DFT (r2SCAN) predicts that SnInAgTe₄ in No. 82 has a minimum optical phonon frequency ω_min at the Γ point (imaginary modes negative) of 40.39 cm⁻¹, an orientation-averaged phonon thermal conductivity at room temperature of 1.962 W/(m·K), a lattice thermal conductivity perpendicular to the c axis at room temperature of 1.899 W/(m·K), a c-axis component of the lattice thermal conductivity tensor at room temperature of 2.087 W/(m·K) and an average lattice thermal conductivity of the isotopically pure crystal at room temperature of 1.979 W/(m·K).

In the lab, HO (P41212) shows a volume of 8.24 Å³/atom (diffraction). DFT-LDA gives solid hydrogen peroxide (HO) in No. 92 a V/N of 7 A^3/atom.

rSCAN gives ordered Sc₀.₅Al₀.₅N in No. 59 (-1.5% [100] uniaxial strain) a V/N of 10 A^3/atom.

hybrid DFT (HSE06) gives GaAlIn₂S₄ in No. 1 (with the lattice vectors of In₂AlGaSe₄) a computed lowest direct band-gap energy E_dir of 2.551 eV.

DFT (r2SCAN) predicts that CsPS2 in R-3m has an E_form of -0.4 eV per atom.

HISS gives TiMoPtAl5 in Pmm2 a V/N of 15 A^3/atom.

DFT-LDA predicts that Pt₃K₂Se₄ in No. 69 has a computed VBM–CBM gap of 0.8 eV.

DFT (r2SCAN) predicts that CuAuNa₂Se₂ in No. 12 has an average distance from the Na site to its 9 nearest neighbors of 3.243 Å.

DFT (PBEsol) predicts that LuRhF6 in R-3 has a minimum optical phonon frequency ω_min at the Γ point (imaginary modes negative) of 97.64 cm⁻¹, a mean clamped-ion dielectric constant of 2.781 and a long-wavelength refractive index n_∞ averaged over polarisation directions of 1.668.

DFT (r2SCAN) predicts that Sn₄SSeTe₂ in No. 160 (remark: without LO-TO splitting) has an ω_max(Γ) of 194 cm⁻¹.

DFT (r2SCAN) predicts that AlGaAsSb in No. 25 ((001) biaxial strain, ε = -1.6%) has a V/N of 25 A^3/atom.

DFT (r2SCAN) predicts that Al₄NAs₂Sb in No. 82 has an electron effective mass m* of 0.16 m0.